Simulation summary

Ru5Ni (P-6m2), ε_[1-100] = +1.2%, uniaxial
functional: PET-OMat-S (machine-learned potential)
elastic strain energy: 2.387 meV per atom
uniaxial stress (tension positive): 4.743 GPa

Ba3SrTa2O9 (P-3m1), +1.2% (10-10) biaxial strain
functional: PET-OMat-S (machine-learned potential)
remark: without LO-TO splitting
highest optical phonon frequency at Γ: 797 cm^-1

SrTiPt2 (Cmmm)
functional: PET-OMat-S (machine-learned potential)
average volume per atom: 20.2 Å³ per atom

WC-type zirconium monosulfide, +2% (10-10) biaxial strain
functional: DFT (PBEsol)
density of states within about 0.2 eV of the Fermi energy: 0.110 states/eV per atom
elastic strain energy: 11.87 meV per atom
average in-plane normal stress (+ tensile, − compressive): 5.511 GPa

SrLiIn4Pd2 (Immm)
functional: PET-OMat-S (machine-learned potential)
remark: without LO-TO splitting
highest optical phonon frequency at Γ: 415 cm^-1

nickel disilicide (NiSi2) (Cmce)
functional: r²SCAN+SOC
average volume per atom: 12.6 Å³ per atom
lab value: NiSi2 (Fm-3m): volume 13.17 Å³/atom (diffraction)

Cu2Ga2SSe3 (C2)
functional: DFT (PBEsol)
aggregate shear-wave velocity VS: 2.457 km/s
Debye characteristic temperature from elastic data: 298.3 K

Ag2InAlTe4 (I-4)
functional: PET-OMat-S+D3(BJ) (machine-learned potential)
K0: 45 GPa

thallium tin triiodide (TlSnI3) (R-3)
functional: r²SCAN+rVV10
calculated band gap: 2.01 eV

Ti3Ga (I4/mmm)
functional: DFT (PBEsol)
density of states within about 0.2 eV of the Fermi energy: 0.936 states/eV per atom
mean carrier speed at the Fermi energy: 2.503 10⁵ m/s
Drude plasma energy ħω_p averaged over directions: 3.612 eV
unscreened plasma energy in the basal plane: 4.139 eV
(ρλ)_avg over directions: 11.54 10⁻¹⁶ Ω m²
basal-plane ρλ: 9.068 10⁻¹⁶ Ω m²

Be2Zn4Se2Te3S (Cm)
functional: r²SCAN+SOC
remark: doubtful: it includes the strain energy of another functional's geometry
enthalpy of mixing ΔH_mix from the P3m1 end members BeZn2SeTe2 and BeZn2SeS2: 6.074 meV per atom

PdAu7 (Fm-3m)
functional: MACE-MPA-0 (machine-learned potential)
remark: without LO-TO splitting
highest optical phonon frequency at Γ: 146 cm^-1

CaGa2Bi2O7 (R32)
functional: HISS
calculated lowest direct band-gap energy E_dir: 5.084 eV

Ta2AuMg (P4/mmm), in the Ta2AuAl lattice
functional: HSE06 hybrid DFT
density of states within about 0.2 eV of the Fermi energy: 0.451 states/eV per atom
mean carrier speed at the Fermi energy: 6.674 10⁵ m/s

TiZr3SSe7 (P3m1)
functional: TM
calculated lowest direct band-gap energy E_dir: 0.335 eV

TiMoN (P4/nmm)
functional: optB88-vdW
density of states within about 0.2 eV of the Fermi energy: 0.621 states/eV per atom

Fe3PbSn2 (P6/mmm)
functional: optPBE-vdW
remark: not the ground state
density of states within about 0.2 eV of the Fermi energy: 0.774 states/eV per atom
spin polarisation of the electronic states near the Fermi level: -17.06 %
largest atomic spin magnetic moment: 2.125 μ_B

Al2BP2As (P3m1), -1% (10-10) biaxial strain
functional: PET-MAD-S 1.6+D3(BJ) (machine-learned potential)
average volume per atom: 17.8 Å³ per atom

Co2AlSi2 (P-3m1)
functional: PET-OMat-S (machine-learned potential)
average volume per atom: 12.5 Å³ per atom

SnPbGe3Si3 (Pm), +1.6% biaxial strain in the (001) plane, other dimensions held
functional: HSE06 hybrid DFT
calculated band gap: 0.18 eV

orthorhombic mercuric oxide, -2% (001) biaxial strain
functional: HSE06+D3
average volume per atom: 16.9 Å³ per atom
lab value: unstrained HgO (Pnma): volume 16.07 Å³/atom (diffraction)

V6Mo (R-3), +3% (0001) biaxial strain
functional: MACE-MPA-0 (machine-learned potential)
remark: without LO-TO splitting
highest optical phonon frequency at Γ: 239 cm^-1

La2Co3Ni (R-3m)
functional: WC
calculated band gap: 0.00 eV

Li2CdCl2Br2 (Cmmm)
functional: r2SCAN meta-GGA
formation enthalpy: -1.65 eV per atom

Mg3CdO4 (P-43m), in the Mg3ZnO4 lattice
functional: DD-PBE0
calculated band gap: 4.89 eV

Cs2NaAlBr6 (Fm-3m)
functional: HSE06 hybrid DFT
formation enthalpy: -1.68 eV per atom

YCo4Ga (F-43m), ε_[001] = -1%, uniaxial
functional: DFT (PBEsol)
density of states within about 0.2 eV of the Fermi energy: 1.359 states/eV per atom
spin polarisation of the electronic states near the Fermi level: -57.87 %
largest atomic spin magnetic moment: 1.112 μ_B
elastic strain energy: 0.241 meV per atom
uniaxial stress (tension positive): -0.631 GPa
lab value: unstrained YCo4Ga (alloy, P6/mmm): ordered moment 1.6 μB (for Co, 2 K, powder neutron diffraction)

Zr2VC2N (I4/mmm)
functional: HSE06 hybrid DFT
calculated band gap: 0.00 eV

ScNbAl4 (F-43m)
functional: r²SCAN-L
formation enthalpy: -0.47 eV per atom

CsKNaP (P-3m1)
functional: r2SCAN meta-GGA
calculated band gap: 0.76 eV

CrPt2 (Immm)
functional: DFT (PBEsol)
remark: not the ground state; doubtful
average volume per atom: 13.7 Å³ per atom

Ba2SrO3 (P-3m1)
functional: rigid-ion Morse (force field)
K0: 63 GPa